Computed values

GaNb4S8 (No. 216) / revTPSS / mean atomic volume 19.2 Å³/atom; vs experiment: volume = 19.15 Å³/atom (50 K, diffraction)
PtAs2 (Pa-3) / vdW-DF2 / mean atomic volume 20.8 Å³/atom; vs experiment: volume = 17.70 Å³/atom (diffraction)
L21 AlHfPd2 / HSEsol / mean atomic volume 15.9 Å³/atom
CeP2S7Tl2 (No. 14) / AM05 (remark: it relaxed far from the starting structure) / mean atomic volume 26.8 Å³/atom; vs experiment: volume = 25.06 Å³/atom (175 K, diffraction)
spinel LiO4Ti2 (No. 227) / vdW-DF-cx / mean atomic volume 10.5 Å³/atom; vs experiment: volume = 10.55 Å³/atom (diffraction)
A15 SnV3 / PBE0 / mean atomic volume 16.5 Å³/atom; vs experiment: volume = 14.99 Å³/atom (diffraction)
fergusonite samarium niobate / r2SCAN / mean atomic volume 12.9 Å³/atom
dicalcium nitride (No. 166) / revPBE+D3 / mean atomic volume 22.7 Å³/atom; vs experiment: volume = 24.02 Å³/atom (298 K, diffraction)